At the r²SCAN level, Ag3GaI4 [Cmcm] shows a volume of 34.4 Å³/atom.

According to r²SCAN+rVV10, RuSbTe₄ [P1, #1] has a volume of 28.5 Å³/atom.

At the r²SCAN level, TaInF₆ [R-3, #148] shows a volume of 16.3 Å³/atom.

At the r²SCAN level, CoRh2 [Pnma] shows a volume of 13.0 Å³/atom.

At the r²SCAN level, In₃Pd₂Co₄Hf₃ [I4/mmm, #139] shows a volume of 16.0 Å³/atom.

At the r²SCAN+U level, PdNiBa₂O₅ [C2/m, #12] shows a volume of 14.5 Å³/atom.

At the r²SCAN level, ScTh₂P₂ON [R3m, #160] shows a volume of 19.4 Å³/atom.

According to r²SCAN, Al₁₂Ni₇Na₁₀O₃₆ [C2/m, #12] has a volume of 10.1 Å³/atom.

At the r²SCAN level, Mo₅Y [F-43m, #216] shows a volume of 17.9 Å³/atom.

At the r²SCAN level, ZnAgCoMoVSi [P-1, #2] shows a volume of 13.5 Å³/atom.

According to r²SCAN, Zr₃SrCS₅ [Amm2, #38] has a volume of 20.4 Å³/atom.

At the r²SCAN level, Ta₄O₅ [P4₂/nmc, #137] shows a volume of 11.8 Å³/atom.

According to HSE06, Sr2GaRuO6 [Pm-3m] has a volume of 11.8 Å³/atom.

At the r²SCAN level, Al₂GaMnAs₄ [I-42m, #121] shows a volume of 23.1 Å³/atom.

At the r²SCAN+rVV10 level, tetragonal CsN₃ [I4/mcm, #140] shows a volume of 21.0 Å³/atom.

According to r²SCAN+U, CrO₅S [P2₁2₁2₁, #19] has a volume of 11.8 Å³/atom.

According to r²SCAN, Mo₅Ni₃N₈ [P6₃/mmc, #194] has a volume of 9.7 Å³/atom.

According to r²SCAN, Cu₃Ni₂Fe₃ [P2/m, #10] has a volume of 11.4 Å³/atom.

As measured, CuO (C2/c) has a volume of 10.11 Å³/atom (diffraction). According to r²SCAN, CuO [P4₂/m, #84] has a volume of 10.0 Å³/atom.

According to r²SCAN, HfCrBaO₆ [P1, #1] has a volume of 14.6 Å³/atom.

At the r²SCAN+rVV10 level, InSbSiSe₅ [P2₁/c, #14] shows a volume of 29.1 Å³/atom.

According to r²SCAN, Pt₂O₃ [Cmmm, #65] has a volume of 11.8 Å³/atom.

At the r²SCAN+rVV10 level, InTi3N3 [P4/nmm] shows a volume of 12.1 Å³/atom.

According to r²SCAN+U, VZrO₃ [Pnma, #62] has a volume of 10.9 Å³/atom.

At the r²SCAN level, Cu₈BaTe₆S [Pm-3, #200] shows a volume of 21.7 Å³/atom.

At the r²SCAN+rVV10 level, Cu₂PF [P-1, #2] (NSP calculation) shows a volume of 13.5 Å³/atom.

At the r²SCAN+rVV10 level, Ca5CAs2 [Pbam] shows a volume of 25.2 Å³/atom.

According to r²SCAN, Zn₂Cu₂O₃ [Cmc2₁, #36] has a volume of 12.1 Å³/atom.

According to r²SCAN+rVV10, Cu4(SO4)Se [P21/m] has a volume of 13.0 Å³/atom.

According to r²SCAN+U, CuPbF₄ [I4/mcm, #140] has a volume of 14.7 Å³/atom.

At the r²SCAN level, Fe₂BaP₄ [I4/mmm, #139] shows a volume of 17.8 Å³/atom.

At the r²SCAN level, ScSi2O6 [P-1] shows a volume of 12.2 Å³/atom.